Simulation summary

| crystal | space group | system | observed | theory | remark | atomic volume [Å3/atom] |
|---|---|---|---|---|---|---|
| Al3 B5 N8 | Imm2 | external pressure of 1.5 GPa | - | PBE+D3(BJ) | - | 8.7 |
| PbZrO3 | Pnma | - | PbZrO3 (Pbam): volume = 14.27 Å³/atom (100 K, diffraction) | SevenNet-l3i5 (machine-learned potential) | - | 14.6 |
| Pd2RuPtGe4 | Pm | - | - | PBEsol | - | 15.6 |
| LuNi5 | P6/mmm | - | volume = 13.39 Å³/atom (diffraction) | MACE-MPA-0 (machine-learned potential) | - | 13.3 |
| SiO₂ (silica) | P6₂22 | (101̄0) in-plane biaxial strain of +1.5% | unstrained SiO2 (P6222): volume = 13.23 Å³/atom (diffraction) | BKS (force field) | - | 14.0 |
| cubic perovskite lanthanum aluminate | - | ε_[110] = -1.5%, uniaxial | unstrained LaAlO3 (Pm-3m): volume = 11.11 Å³/atom (diffraction) | PBE | - | 11.0 |
| wurtzite aluminum antimonide | - | - | AlSb (F-43m): volume = 28.86 Å³/atom (diffraction) | BLYP | - | 31.7 |
| NaCl-type potassium hydride | - | - | volume = 23.15 Å³/atom (diffraction) | PBEsol | - | 22.0 |
| ordered Si₀.₅Ge₀.₅ | Ama2 | ε_[010] = +2%, uniaxial | - | PBE | - | 22.7 |
| Fe1 Nb1 O6 Pb2 | Fm3̄m | - | - | PBE+U | - | 13.2 |
| MgPbO2 | P4/nmm | -1.6% uniaxial strain along [001] | - | LDA | - | 17.0 |
| Ba1 C1 O1 Sn1 | P3m1 | external pressure of 1 GPa | - | PBEsol | - | 20.0 |
| Hf3Zr5Si8 | Pm | - | - | PBE | - | 17.5 |
| ReO3-type tungsten trioxide | - | (110) in-plane biaxial strain of -1% | unstrained WO3 (P21/c): volume = 13.22 Å³/atom (diffraction) | PBE | - | 13.6 |
| Ca1 O6 Sr1 Ti2 | Amm2 | (001) in-plane biaxial strain of -3% | - | r²SCAN+D3(BJ)-ATM | - | 11.2 |
| As2 Ga1 In5 N4 | P31m | - | - | BLYP | - | 20.5 |
| Ge1 Pd1 Pt2 Si3 Ti1 | Pm | ε_[001] = -2.25%, uniaxial | - | PBEsol | - | 15.3 |
| Ag1 O1 S1 Y1 | Pmm2 | - | - | SevenNet-0+D3(BJ) (machine-learned potential) | - | 18.6 |
| ordered Zr₀.₅Ti₀.₅Pb | Pmma | - | - | PBE | doubtful | 23.3 |
| Ge1 Pd2 | P6₃/mmc | external pressure of 12 GPa | - | PET-OMAD-S (machine-learned potential) | - | 13.7 |
| MoP (molybdenum phosphide) | P6₃/mmc | - | MoP (P-6m2): volume = 14.35 Å³/atom (diffraction) | PET-OMat-S (machine-learned potential) | - | 14.5 |
| ordered Sc₀.₅Al₀.₅N | P3m1 | - | - | LAK | - | 12.6 |
| ZrPtS4 | P2/m | +0.8% biaxial strain in the (100) plane | - | PBE+D3(BJ)-ATM | - | 20.2 |
| O5 Ta1 V1 | P2₁/m | external pressure of 5 GPa | O5 Ta1 V1 (Pnma) at ambient pressure: volume = 16.19 Å³/atom (diffraction) | r2SCAN | - | 12.6 |
| As2 Cd1 Pb1 | P4̄m2 | external pressure of 4 GPa | - | PBE | - | 28.8 |
| YInN2 | R-3m | - | - | PBE | - | 13.8 |
| β-MoGe2 | I4/mmm | -0.5% biaxial strain in the (001) plane | unstrained MoGe2 (Pnma): volume = 15.65 Å³/atom (diffraction) | PET-OMat-S (machine-learned potential) | - | 15.3 |
| delta-Ni₂Al₃ | P3̄m1 | - | - | SCAN | - | 13.4 |
| AgInCuSn | Pm | - | - | PET-OMAD-S (machine-learned potential) | - | 19.5 |
| delta′-dititanium nitride | - | (001) in-plane biaxial strain of -0.75% | unstrained Ti2N (I41/amd): volume = 12.58 Å³/atom (diffraction) | PBE | - | 12.6 |
| ordered MnSe₀.₅Te₀.₅ | P3m1 | - | - | PET-OMat-S (machine-learned potential) | not the ground state | 29.0 |
| Mg4Zn3O7 | R-3m | +2.25% uniaxial strain along [0001] | - | MACE-MPA-0 (machine-learned potential) | - | 10.0 |